Computed values

GGA-PBEsol predicts that orthorhombic MnFe2Pd4Ni5 [Pmm2] (+2.4% (100) biaxial strain) has a unit-cell edge length a of 3.579 Å, a b lattice parameter of 3.778 Å, a c of 11.10 Å, a calculated density of 9.802 g/cm³, an average distance from each atom to its closest neighbor of 2.517 Å and a minimum first-shell coordination distance d_min of Mn of 2.584 Å.
GGA-PBEsol predicts that tetragonal NaCuO [I4/mmm] (+1% (001) biaxial strain) has a direction-averaged hole mass m_h (harmonic mean) of 3.545 mₑ, a strain energy of 0.975 meV per atom and a mean biaxial stress (tension positive) of 1.187 GPa.
GGA-PBE gives cubic Cs2LiLuCl6 [Fm-3m] a calculated density of 3.738 g/cm³, an average distance from each atom to its closest neighbor of 2.837 Å, a unit-cell edge length a of 10.55 Å and a mean distance d_avg of the 6 nearest atoms from the Lu site of 2.607 Å. Experiment gives it a = 10.409 Å (elpasolite).
MACE-MPA-0 (machine-learned potential) predicts that Ge4HfSnO8 [P2/m] (remark: doubtful: it relaxed to a cell whose proportions differ from the given one's by over 8%) has a bulk modulus of 57 GPa.
GGA-PBEsol predicts that rhombohedral MnCdC2O6 [R-3] (using the MnFeC2O6 cell parameters) has a bulk modulus of 167 GPa.
PBE+D3(BJ) gives cristobalite-type BPO4 [I-4] ((001) in-plane biaxial strain of -3%, no out-of-plane cell relaxation) a computed minimum direct band gap of 7.944 eV.
GGA-PBEsol predicts that tetragonal MgCd2Mn3Te6 [P4/mmm] (at p = 2 GPa) has a density of states N(E) averaged over approximately E_F ± 0.4 eV of 0.394 states/eV per atom, a DOS spin polarization near E_F of -9.42 % and a largest on-site spin moment of 4.049 Bohr magnetons.
GGA-PBEsol gives CePdAs [P63/mmc] a net magnetization of 0.33 μB per atom.
r²SCAN predicts that Ge2Sb2S5 [Cm] has a volume of 24.0 Å³ per atom.
HSEsol predicts that tetragonal La2BiScO6 [P4/mmm] has a computed E_g of 0.00 eV.
GGA-PBEsol gives Hf2S [P63/mmc] (at 12 GPa) a computed E_g of 0.00 eV.
LDA gives NaTiSSe [Pmm2] (+3% biaxial strain in the (001) plane) a maximum distance from Na to its first-shell neighbors of 2.802 Å and a strain along the (001) plane normal of -3.425 %.
PET-MAD-S 1.6 (machine-learned potential) predicts that tetragonal Mg2CdZnS4 [I-42m] has an elastic modulus C44 of 32.85 GPa, a Poisson's ratio (Voigt–Reuss–Hill average) of 0.343, a longitudinal acoustic velocity (polycrystalline average) of 5.333 km/s, a shear sound speed (polycrystalline) of 2.610 km/s and a Debye temperature from elastic wave velocities of 309.4 K.
rigid-ion Morse (force field) predicts that monoclinic Ti2SiO6 [C2] (uniaxially strained by -3% along [001], zero transverse strain) has a strain energy of 1.924 meV per atom and a longitudinal stress in uniaxial tension (+) or compression (−) of -1.290 GPa.
GGA-PBE predicts that ferroelectric LiTaO3 [R3c] (+1.2% (0001) biaxial strain) has a volume of 11.0 Å³ per atom. In experiments on unstrained LiTaO3 (R3c), the volume is 10.57 Å³/atom (293 K, diffraction).
PET-OMat-S (machine-learned potential) gives Ti3Ru5RhAl3 [P4mm] a G_H of 100.6 GPa, a Young's modulus (Voigt–Reuss–Hill average) of 257.9 GPa, an elastic modulus C11 of 343.2 GPa, an elastic modulus C12 of 127.0 GPa, an elastic modulus C13 of 119.8 GPa and an elastic modulus C33 of 353.5 GPa.
LDA gives rhombohedral MgZnHf2O6 [R3] (remark: doubtful) a direction-averaged hole mass m_h (harmonic mean) of 2.250 mₑ.
GGA-PBE predicts that NiAs-type CrSb (remark: without LO-TO splitting) has an ω_max(Γ) of 257 cm⁻¹.
vdW-DF-cx gives a nanosheet of MgI2 (+0.8% in-plane uniaxial strain perpendicular to the shortest lattice vector) a computed minimum direct band gap of 4.225 eV.
WC gives orthorhombic In3GaNSb3 [Pmm2] a density of states N(E) averaged over approximately E_F ± 0.2 eV of 0.200 states/eV per atom.
PET-MAD-S 1.6 (machine-learned potential) gives fluorite-type PtAl2 a G_H of 33.26 GPa, a Young's modulus (Voigt–Reuss–Hill average) of 91.74 GPa, an elastic modulus C11 of 170.0 GPa, an elastic modulus C12 of 104.6 GPa, an elastic modulus C44 of 33.64 GPa and a Poisson's ratio (Voigt–Reuss–Hill average) of 0.379.
GGA-PBE gives Ni2Ge [P63/mmc] a volume of 11.9 Å³ per atom.
GGA-PBE gives B2 LuMg [Pm-3m] a density of states N(E) averaged over approximately E_F ± 0.2 eV of 1.093 states/eV per atom and a mean magnitude of the group velocity on the Fermi surface of 3.819 10⁵ m/s.
GGA-PBEsol gives rhombohedral Sr2CaGa3Sn3H3 [R3] (using the Sr2CaGa3Ge3H3 cell parameters) (remark: without LO-TO splitting) an ω_max(Γ) of 1267 cm⁻¹.
GGA-PBEsol predicts that a sheet of MoTeSe (on the lattice of SnTeSe) has an E_vac − E_F of 4.98 eV.
GW (G₀W₀@PBE) predicts that tetragonal ScGa2AlN4 [P-42m] has a computed E_g of 3.67 eV.
GGA-PBEsol predicts that tetragonal MgTaNbO6 [P-421m] (uniaxially strained by -2.4% along [001], zero transverse strain) has a min. optical phonon freq. at Γ (imag. as negative) of -39.24 cm⁻¹, a mean clamped-ion dielectric constant of 5.504, a static refractive index n(0) averaged over directions of 2.346 and a refractive index difference n_e − n_o of 0.094.
MACE-MPA-0 (machine-learned potential) gives a nanosheet of MgPbO2 (remark: without LO-TO splitting) an ω_max(Γ) of 535 cm⁻¹.
CHGNet 0.3.0+D3(BJ) (machine-learned potential) gives tetragonal Ba2TiSnO6 [P4/mmm] (-0.5% (001) biaxial strain) a volume of 13.6 Å³ per atom.
GGA-PBEsol gives hexagonal MnSe [P63/mmc] (uniaxially strained by +1% along [0001]) a computed E_g of 0.00 eV. When unstrained MnSe (NaCl type, Fm-3m) is measured, the band gap is 2.5 eV.
LDA (VWN) gives tetragonal Fe3CoMnNi [P4mm] ([001]–[110] shear strain: +3.6%) (remark: doubtful) a density of states N(E) averaged over approximately E_F ± 0.2 eV of 1.488 states/eV per atom, a DOS spin polarization near E_F of 8.25 % and a largest on-site spin moment of 1.730 Bohr magnetons.
GGA-PBEsol gives monoclinic Fe2CoNi [P2/m] (uniaxially strained by +2% along [010], zero transverse strain) a computed E_g of 0.00 eV.